Compound  Symmetry  Case  experiment  Method  Remark  Result
TaSi3C2Ge2  No. 156  -  -  r²SCAN  -  lowest Γ-point phonon frequency excluding acoustic modes (imaginary reported as negative) 51.16 cm^-1
AlGaIn2Se6  No. 187  -  -  MACE-MPA-0 (machine-learned potential)  -  lowest Γ-point phonon frequency excluding acoustic modes (imaginary reported as negative) -81.91 cm^-1
rhombohedral LAO  No. 167  +2.4% uniaxial deformation along [1-100], cell otherwise fixed  unstrained LaAlO3 (R-3c): refractive index = 2 (single crystal, at 611 nm); unstrained LaAlO3 (perovskite, R-3c): electronic permittivity = 4.51 (single crystal, FTIR reflectivity with factorized TO-LO fit)  LDA  -  lowest Γ-point phonon frequency excluding acoustic modes (imaginary reported as negative) 41.00 cm^-1; average high-frequency dielectric constant 4.724; orientationally averaged refractive index in the long-wavelength limit 2.174
MgZnO2  P-3m1  -  -  PBEsol  -  lowest Γ-point phonon frequency excluding acoustic modes (imaginary reported as negative) 80.52 cm^-1
Sn2CuPd  No. 156  -  -  MACE-MPA-0 (machine-learned potential)  -  lowest Γ-point phonon frequency excluding acoustic modes (imaginary reported as negative) 39.85 cm^-1
CuAuLi4Sb2  No. 160  (0001) biaxial strain, ε∥ = +3%, ε⊥ = 0  -  PET-OMat-S (machine-learned potential)  -  lowest Γ-point phonon frequency excluding acoustic modes (imaginary reported as negative) 30.55 cm^-1
NbBiBa2O6  No. 25  -  -  SevenNet-0 (machine-learned potential)  -  lowest Γ-point phonon frequency excluding acoustic modes (imaginary reported as negative) -144.0 cm^-1
NiGeC  No. 216  keeping the NiSiC lattice  -  MACE-MPA-0 (machine-learned potential)  -  lowest Γ-point phonon frequency excluding acoustic modes (imaginary reported as negative) 148.2 cm^-1
WTeO6  No. 148  -  -  PBE  -  lowest Γ-point phonon frequency excluding acoustic modes (imaginary reported as negative) 166.8 cm^-1; average high-frequency dielectric constant 6.072; orientationally averaged refractive index in the long-wavelength limit 2.464
BiPdCuAg  No. 216  -  -  PBEsol  -  lowest Γ-point phonon frequency excluding acoustic modes (imaginary reported as negative) 94.88 cm^-1
BaTi2HfO6  R3  -  -  PET-OMat-S (machine-learned potential)  -  lowest Γ-point phonon frequency excluding acoustic modes (imaginary reported as negative) 94.57 cm^-1
Al2InScN4  No. 156  -  -  PET-OMAD-S (machine-learned potential)  -  lowest Γ-point phonon frequency excluding acoustic modes (imaginary reported as negative) 44.92 cm^-1
WNb  No. 65  -  -  PBEsol  -  lowest Γ-point phonon frequency excluding acoustic modes (imaginary reported as negative) 168.5 cm^-1
InGaAsN  No. 160  -  -  PW91  -  lowest Γ-point phonon frequency excluding acoustic modes (imaginary reported as negative) 49.35 cm^-1
AlGaP2  No. 115  -  -  MACE-MPA-0 (machine-learned potential)  -  lowest Γ-point phonon frequency excluding acoustic modes (imaginary reported as negative) 87.10 cm^-1
AuLa  No. 63  -  -  PET-OMat-S (machine-learned potential)  -  lowest Γ-point phonon frequency excluding acoustic modes (imaginary reported as negative) 57.59 cm^-1
SnZr3  No. 225  -  -  r²SCAN  -  lowest Γ-point phonon frequency excluding acoustic modes (imaginary reported as negative) 121.7 cm^-1
PtCdPb  Imma  -  -  PET-OMat-S (machine-learned potential)  -  lowest Γ-point phonon frequency excluding acoustic modes (imaginary reported as negative) -46.80 cm^-1
Al2YLaO6  No. 164  -  -  PBEsol  -  lowest Γ-point phonon frequency excluding acoustic modes (imaginary reported as negative) 100.7 cm^-1
CuI  P4/nmm  +2% uniaxial strain along [110], other dimensions held  -  LDA  -  lowest Γ-point phonon frequency excluding acoustic modes (imaginary reported as negative) 33.56 cm^-1
Al2PAs  No. 160  ε_[0001] = -1.5%, uniaxial  -  PBE  -  lowest Γ-point phonon frequency excluding acoustic modes (imaginary reported as negative) 87.94 cm^-1; average high-frequency dielectric constant 8.761; orientationally averaged refractive index in the long-wavelength limit 2.960; refractive index difference ne − no -0.024
cubic SrTiO3  Pm-3m  -  -  PBEsol  doubtful  lowest Γ-point phonon frequency excluding acoustic modes (imaginary reported as negative) -79.45 cm^-1
Ga6Au4Rb  No. 187  -  -  PET-OMat-S (machine-learned potential)  -  lowest Γ-point phonon frequency excluding acoustic modes (imaginary reported as negative) 44.11 cm^-1
Si2CGe  No. 25  -  -  optB88-vdW  -  lowest Γ-point phonon frequency excluding acoustic modes (imaginary reported as negative) 166.9 cm^-1
SnPb2S3  No. 71  -  -  r²SCAN  -  lowest Γ-point phonon frequency excluding acoustic modes (imaginary reported as negative) -109.6 cm^-1
MoHfLi2O6  No. 146  -  -  CHGNet 0.3.0 (machine-learned potential)  -  lowest Γ-point phonon frequency excluding acoustic modes (imaginary reported as negative) 93.55 cm^-1
GaBP2  R3m  +1% biaxial strain in the (0001) plane  -  PBE  -  lowest Γ-point phonon frequency excluding acoustic modes (imaginary reported as negative) 129.1 cm^-1
MoWSi4  No. 65  -1.5% (100) biaxial strain  -  PET-OMAD-S (machine-learned potential)  -  lowest Γ-point phonon frequency excluding acoustic modes (imaginary reported as negative) 189.6 cm^-1
zirconium titanate  No. 65  ε_[001] = -0.75%, uniaxial  -  rigid-ion Morse (force field)  -  lowest Γ-point phonon frequency excluding acoustic modes (imaginary reported as negative) 178.7 cm^-1
ScRbPBr  No. 160  -  -  MACE-MPA-0 (machine-learned potential)  -  lowest Γ-point phonon frequency excluding acoustic modes (imaginary reported as negative) 66.82 cm^-1
ZnPbTe2  No. 156  -  -  PBE+D3  -  lowest Γ-point phonon frequency excluding acoustic modes (imaginary reported as negative) -31.61 cm^-1
TiSSe  -  ultrathin sheet, keeping the ZrSSe lattice  -  PBEsol  -  lowest Γ-point phonon frequency excluding acoustic modes (imaginary reported as negative) 58.50 cm^-1